Calculated properties

DFT-LDA gives a neutral Sn vacancy (next to 3 Ge and 1 Si) in Sn2SiGe7 (space group Cm) (30-atom cell, from the pure elements) (remark: doubtful: it includes the strain energy of another functional's geometry) a formation energy E_f of 3.12 eV. GGA-PBEsol gives a neutral vacant Si site (site 1 of 5) in Sn3Ge4Si5 (space group P3m1) (36-atom cell, from the pure elements) a formation energy E_f of 2.58 eV. PET-MAD-S 1.6 (machine-learned potential) predicts that BiTaTe4 (space group Pmn2_1) has an average volume per atom of 34.1 Å³ per atom. GGA-PBEsol gives Si3Ge2Sn (space group Imm2) an incompressibility of 73 GPa. Experimentally, SiO2 (P3221) has a volume of 12.56 Å³/atom (diffraction). SevenNet-l3i5+D3(BJ) (machine-learned potential) predicts that alpha-quartz SiO2 has an average volume per atom of 12.6 Å³ per atom. r²SCAN gives the (0001) facet of hexagonal Gd2O3 (17.3 Å film) a net magnetization of 2.80 Bohr magnetons per atom. GGA-PBEsol predicts that Na2TaNbO6 (space group R3) has an incompressibility of 126 GPa. r²SCAN predicts that CdBi2O6 (space group Pmn2_1) (remark: doubtful: the gap is so narrow that the bands may be inverted) has a directionally averaged hole effective mass (harmonic mean) of 2.507 m0. GGA-PBEsol gives a (110) slab of RuIrSi2 (about 15 Å thick, with Co for the outermost Ru) a workfunction of 4.94 eV. vdW-DF-cx gives a 2D slab of C (space group R-3m) (3 layers) an energy of cleavage of 0.49 J m-2. MACE-MPA-0 (machine-learned potential) gives B replacing Ge in Si4Ge3C (space group P-43m) (1 in 12) a ΔE_sub of 0.11 eV. r²SCAN gives Sc3AlIn2N6 (space group Cm) a calculated density of 5.789 g/cm³, an average nearest-neighbor distance of 2.186 Å, a lattice constant a of 16.43 Å, a lattice parameter b of 3.192 Å, a unit cell dimension c of 5.522 Å and an angle β between the conventional lattice vectors a and c of 109.6 °. optB88-vdW gives a 2D slab of HfZrS4 (space group C2/m) (1 layer) an ionization energy of 6.78 eV. In experiments on MgCNi3 (Pm-3m), a = 3.812 Å (powder). GGA-PBE predicts that MgCNi3 (space group Pm-3m) has a lattice constant a of 3.819 Å. HSE06@PBE gives the (11-20) facet of CsLiS (space group P6_3/mmc) (4.3 Å film) a calculated band gap of 2.94 eV. GGA-PBEsol gives ZrGeO4 (space group Pmn2_1) a calculated density of 3.494 g/cm³, an average nearest-neighbor distance of 1.833 Å, a lattice constant a of 3.848 Å and an average distance between Zr and its 5 nearest neighbours of 2.019 Å. r²SCAN gives Ca replacing Na (site 2 of 3) in Na2TaO3 (space group C2/m) (1 in 12) a lattice constant a of 5.543 Å, a lattice parameter b of 9.096 Å, a unit cell dimension c of 5.829 Å, a ⟨dNN⟩ (dopant site, 6-fold coordination) of 2.364 Å and a relative change in volume per atom of 0.585 %. DFT-LDA predicts that the (010) surface of Ge5STe4 (space group Cm) (4.1 Å film) (remark: doubtful) has a calculated Eg (direct) of 0.551 eV. GGA-PBE predicts that Ag4SSe (space group Amm2) has a lattice constant a of 7.917 Å, a lattice parameter b of 4.651 Å and a unit cell dimension c of 7.712 Å. GGA-PBEsol predicts that GeSi5N8 (space group Pm) has a lattice constant a of 7.680 Å, a lattice parameter b of 2.939 Å, a unit cell dimension c of 7.703 Å and an angle β between the conventional lattice vectors a and c of 119.8 °. PET-OMat-S (machine-learned potential) gives CdCoC2O6 (space group R-3) an incompressibility of 102 GPa. GGA-PBE gives the (110) surface of Hf2CN (space group P4/mmm) (9.1 Å film) (remark: doubtful: it includes the strain energy of another functional's geometry) a specific surface energy of 1.55 J m-2. GGA-PBEsol gives Ga2AsSb (space group P3m1) (remark: doubtful: it includes the strain energy of another functional's geometry) a ΔEf of -0.17 eV atom⁻¹. PBE0@PBE gives the (100) facet of BaLiTeF (space group P4/nmm) (6.7 Å film) a calculated Eg (direct) of 3.044 eV. DFT-LDA predicts that a 2D slab of In5GaTe2Se4 has a directionally averaged hole effective mass (harmonic mean) of 0.230 m0. r2SCAN+D3(BJ) gives portlandite CaH2O2 a calculated Eg (direct) of 4.916 eV. r2SCAN+D3(BJ) gives a (111) slab of LuH2 (about 14 Å thick) a density of states N(E) averaged over approximately EF ± 0.2 eV of 0.148 states/eV per atom. GGA-PBE predicts that moncheite (PtTe2) has a density of states N(E) averaged over approximately EF ± 0.2 eV of 0.421 states/eV per atom. GGA-PBE predicts that the (010) facet of TiTaSi2 (space group Immm) (4.5 Å film) has an average nearest-neighbor distance of 2.591 Å, a separation of the film's two opposite outermost atomic planes of 2.165 Å and a smallest interatomic separation of 2.587 Å. GGA-PBEsol predicts that the (10-10) surface of Y2CO (space group R-3m) (5.0 Å film) has a workfunction of 3.38 eV. GGA-PBEsol gives the (100) facet of Mn2NiSi (space group I-4m2) (5.4 Å film) a workfunction of 4.59 eV. GGA-PBEsol gives MoP (space group P3m1) a lattice constant a of 3.208 Å and a unit cell dimension c of 3.174 Å.